{"formula": "RhCu3Al3", "sg": "R3m", "xc": "MACE-MPA-0 (machine-learned potential)", "remark": "without LO-TO splitting", "top zone-centre optical mode [cm⁻¹]": 316}
{"formula": "HfTa", "sg": "Pm-3m", "case": "biaxial ε∥ = -2.25%, (001) plane", "xc": "HSE06 hybrid DFT", "remark": "without LO-TO splitting", "top zone-centre optical mode [cm⁻¹]": 134}
{"formula": "Ga3AlBSb5", "sg": "R3m", "xc": "PET-OMAD-S (machine-learned potential)", "remark": "without LO-TO splitting", "top zone-centre optical mode [cm⁻¹]": 538}
{"formula": "BaCuTeF", "sg": "P4/nmm", "case": "on the lattice of BaCuSeF", "xc": "DFT (PBEsol)", "remark": "without LO-TO splitting", "top zone-centre optical mode [cm⁻¹]": 291}
{"formula": "CuSiPS", "sg": "R3m", "xc": "DFT (PBEsol)", "remark": "without LO-TO splitting", "top zone-centre optical mode [cm⁻¹]": 545}
{"formula": "CO2", "sg": "P42/mnm", "xc": "HSE06+D3", "remark": "without LO-TO splitting", "top zone-centre optical mode [cm⁻¹]": 2431, "experimental value": "CO2 (alpha-CO2 (cubic), Pa-3): highest zone-centre phonon 2344 cm⁻¹ (film, 65 K, infrared transmission spectroscopy)"}
{"formula": "TiRhPdGa", "sg": "F-43m", "xc": "DFT (PBEsol)", "remark": "without LO-TO splitting", "top zone-centre optical mode [cm⁻¹]": 219}
{"formula": "TaW2C", "sg": "Cmmm", "xc": "r2SCAN meta-GGA", "remark": "without LO-TO splitting", "top zone-centre optical mode [cm⁻¹]": 783}
{"formula": "BaLiBi", "sg": "P63/mmc", "xc": "DFT (PBEsol)", "remark": "without LO-TO splitting", "top zone-centre optical mode [cm⁻¹]": 322}
{"formula": "ScAuAg", "sg": "P4/mmm", "xc": "PET-OMAD-S (machine-learned potential)", "remark": "without LO-TO splitting", "top zone-centre optical mode [cm⁻¹]": 232}
{"formula": "UIrSb", "sg": "F-43m", "xc": "r2SCAN meta-GGA", "remark": "doubtful; without LO-TO splitting", "top zone-centre optical mode [cm⁻¹]": 151}
{"formula": "MnFePdNi", "sg": "P2/m", "xc": "SevenNet-0 (machine-learned potential)", "remark": "not the ground state; without LO-TO splitting", "top zone-centre optical mode [cm⁻¹]": 252}
{"formula": "RuCo4Ag3", "sg": "Pmmm", "xc": "MACE-MPA-0 (machine-learned potential)", "remark": "without LO-TO splitting", "top zone-centre optical mode [cm⁻¹]": 206}
{"formula": "Fe2PtCu8", "sg": "C2/m", "xc": "EAM (force field)", "remark": "without LO-TO splitting", "top zone-centre optical mode [cm⁻¹]": 276}
{"formula": "Ni7Mg", "sg": "Fm-3m", "xc": "MACE-MPA-0 (machine-learned potential)", "remark": "without LO-TO splitting", "top zone-centre optical mode [cm⁻¹]": 353}
{"formula": "Ti2CrZn", "sg": "P4/mmm", "xc": "MACE-MPA-0 (machine-learned potential)", "remark": "without LO-TO splitting", "top zone-centre optical mode [cm⁻¹]": 226}